Simulation summary

BiK2O6Ta in Fm-3m was studied in DD-RSH-CAM, where its computed band gap equals 3.4 eV.
CoInSi in P2_1/m was studied in r²SCAN, where its computed band gap equals 0.0 eV.
Within HSE, Br5ClCs2Sn2 in Pmc2_1 is found to have a computed band gap of 3.2 eV.
Within r²SCAN, AlAs2B2P in Imm2 is found to have a computed band gap of 1.0 eV.
Mo4Ti3 in R3m was studied in HSE, where its computed band gap equals 0.0 eV.
CuInTe2 (copper indium ditelluride) in I-42d was studied in HSE, where its computed band gap equals 1.0 eV. Experimentally, it has a band gap of 0.95 eV.
spinel trigermanium tetranitride was studied in mTASK, where its computed band gap equals 3.2 eV.
Within HISS, AuZn4 in Immm (constrained to the AuAg4 lattice) is found to have a computed band gap of 0.0 eV.
SrCa3Te2S2 in Cmmm (-0.75% biaxial strain in the (001) plane) was studied in rVV10, where its computed band gap equals 1.7 eV.
Sr2BiSbO6 in R-3 (at 8 GPa) was studied in HSE, where its computed band gap equals 3.5 eV.
Cd2K2OSe2 in C2/m was studied in HSE, where its computed band gap equals 2.3 eV.
Al3Ti2 in C2/m was studied in HSE, where its computed band gap equals 0.0 eV.
Within PBE0, bromellite (beryllium monoxide) ((11-20) plane strained biaxially by +0.75%) is found to have a computed band gap of 10.2 eV. In experiments on unstrained BeO (wurtzite, P63mc), the band gap is 10.5 eV (approximate value).
C5GeSi5Sn in P3m1 ((0001) plane strained biaxially by +0.8%) was studied in HSE, where its computed band gap equals 0.0 eV.
Ag2Pd3Zn in P4/mmm was studied in HSE, where its computed band gap equals 0.0 eV.
GeIn2O6Zn in R3 was studied in HISS, where its computed band gap equals 4.3 eV.
Ca2Cl5Rb in Immm (under an applied pressure of 1.5 GPa) was studied in ωB97X, where its computed band gap equals 11.3 eV.
Within optB88-vdW, VWZr in Imma is found to have a computed band gap of 0.0 eV.
Within HSE, WP2 in C2/m is found to have a computed band gap of 0.0 eV. When WP2 (Cmc21) is measured, the band gap is 0 eV (a metal, no gap).
HfZr4 in Immm ((010) plane strained biaxially by -2%) was studied in HSE, where its computed band gap equals 0.0 eV.
Within HSE, BaGa2Pt3 in P6/mmm is found to have a computed band gap of 0.0 eV.
GeSi4Sn in P3m1 was studied in WC (remark: doubtful: the gap is so narrow that the bands may be crossed or inverted), where its computed band gap equals 0.1 eV.
InGaAl2O6 in R-3 (+0.5% uniaxial strain along [0001]) was studied in GGA-PBEsol, where its computed band gap equals 3.1 eV.
Hf6PtAl2 in P-62m (-2% biaxial strain in the (11-20) plane) was studied in HSE, where its computed band gap equals 0.0 eV.